## cubic SrSnO3, -1.5% (111) biaxial strain
HSE06 hybrid DFT results
volume: 13.1 Å³ per atom
measured: unstrained SrSnO3 (Pnma): volume = 13.13 Å³/atom (diffraction)

## A15 Nb3Al, -1% uniaxial strain parallel to [001]
r2SCAN meta-GGA results
density of states within about 0.2 eV of the Fermi level: 1.416 states/eV per atom
energy relative to the unstrained cell: -0.302 meV/atom
uniaxial stress, positive in tension: -0.808 GPa

## H5NCl2 (Imm2), shear strain of +5.4% between the [010] and [001] directions
HLE17 results
mean electron mass: 0.55 electron masses

## K3NiO2 (P4_2/mnm), -3% equibiaxial strain in (110), other strain components zero
DFT (PBEsol) results
remark: doubtful: the average over energy may be far from the value at the Fermi level itself, and can even change the other way
density of states within about 0.4 eV of the Fermi level: 0.470 states/eV per atom

## CdO (Fm-3m), -4.5% uniaxial strain parallel to [001]
HSE06 hybrid DFT results
energy relative to the unstrained cell: 13.62 meV/atom
uniaxial stress, positive in tension: -7.694 GPa

## VNi6Si (P4/mmm), +1.6% strain along [100], no Poisson relaxation
DFT (PBEsol) results
density of states within about 0.2 eV of the Fermi level: 0.783 states/eV per atom
energy relative to the unstrained cell: 2.815 meV/atom
uniaxial stress, positive in tension: 5.286 GPa

## LiBiO2 (P2_1/m)
MACE-MPA-0+D3(BJ) (machine-learned potential) results
bulk modulus: 43 GPa

## Be4ZnTe5 (I-4m2)
SCAN0 results
computed band gap: 3.45 eV

## Hf2NbS5Te (P3m1)
r²SCAN+rVV10 results
density: 6.040 g/cm³
mean distance to the nearest neighbour: 2.557 Å
lattice constant a: 3.589 Å
lattice constant c: 18.18 Å
mean distance from the Nb site to its 6 nearest neighbours: 2.522 Å

## ordered Li2Sn0.5Si0.5S3 (Cm)
r2SCAN meta-GGA results
mean distance from the Li site to its 4 nearest neighbours: 2.432 Å

## ordered ZrNbAl0.5Ga0.5 (I4mm)
r2SCAN meta-GGA results
density of states within about 0.4 eV of the Fermi level: 0.817 states/eV per atom
energy relative to the P4/nmm order: 1.771 meV/atom

## NpMn2 (Fd-3m)
PBEsol+SOC results
remark: doubtful
density of states within about 0.2 eV of the Fermi level: 2.199 states/eV per atom
largest spin moment on one atom: 1.567 μB
largest orbital moment on one atom, in size: 0.896 μB
measured: NpMn2 (Laves phase, Fd-3m): ordered moment = 0.3 μB (polycrystal, for Np, 5 K, approximate, in applied field, neutron diffraction)